Simulation summary

KAgSe [#129] by HSE06 → computed direct gap E_g^dir 1.40 eV
CePa₂O₇ [#166] by r2SCAN+U → formation energy per atom -3.90 eV atom⁻¹
K₂Mn(BO₃)₂ [#166] by r2SCAN+rVV10 → largest site-resolved magnetic moment 2.45 Bohr magnetons, saturation magnetization 0.00 T, energy of the lowest non-ferromagnetic order relative to the ferromagnetic state -19 meV per magnetic atom
Bi₂Ge₂As₂Se₃ [#164] by HSE06 with spin-orbit coupling → computed band gap 0.26 eV
Cs₆MgP₂Te [#166] by PBE → calculated density 3.29 g cm⁻³, E_compound − E_competing phases 47 meV/atom, cohesive energy of the solid 2.06 eV atom⁻¹
K₃YCr₂O₆ [#12] by r2SCAN+U → computed direct gap E_g^dir 2.96 eV
BaMgZnAs₂ [#119] by r²SCAN → magnetic moment per atom 0.00 μB/atom
ZnMn₂F₆ [#71] by r2SCAN+rVV10 → formation energy per atom -2.75 eV atom⁻¹
AgVCl6 [R-3] by HSE06 → computed band gap 1.19 eV
Na₂LiScBi₂ [#115] by r2SCAN+rVV10 → magnetic moment per atom 0.00 μB/atom
Mn₂(BO₃)(CO₃) [#2] by r²SCAN → calculated density 3.95 g cm⁻³, cohesive energy of the solid 5.76 eV atom⁻¹
Ba₃Cd₂As₄ [#12] by r²SCAN → average volume per atom 30.0 A^3/atom; vs lab value: volume = 29.56 Å³/atom (296 K, diffraction)
BiMnTeO₆ [#5] by r2SCAN+U → magnetic moment per atom 0.44 μB/atom
NaHfI5 [Cmmm] by r²SCAN → magnetic moment per atom 0.00 μB/atom
NaPF6 [R-3] by r2SCAN0 → computed direct gap E_g^dir 11.72 eV, calculated density 2.75 g cm⁻³, E_compound − E_competing phases -140 meV/atom; vs lab value: NaPF6 (Fm-3m): density = 2.369 g/cm³ (298 K)
ZnTlP [P213] by r²SCAN → formation energy per atom -0.13 eV atom⁻¹
CaMgRh4B4 [F222] by r²SCAN → average volume per atom 13.9 A^3/atom
Na₄Ti₃O₈ [#22] by HSE06 → computed band gap 3.89 eV
TlMn3O6 [Cm] by r2SCAN+rVV10 → magnetic moment per atom 0.00 μB/atom
LaCuP [#187] by LDA → average volume per atom 18.9 A^3/atom
Tm₃TiBi₅ [#193] by r2SCAN+rVV10 → K_0 70 GPa
NaMgI₃ [#15] by HSE06 → computed band gap 4.25 eV
LBO (LiB₃O₅) by r2SCAN+rVV10 → average volume per atom 8.8 A^3/atom; vs lab value: volume = 9.09 Å³/atom (98 K, diffraction)
vlasovite (Na₂ZrSi₄O₁₁) [#15] by r²SCAN → average volume per atom 13.1 A^3/atom; vs lab value: volume = 12.78 Å³/atom (diffraction)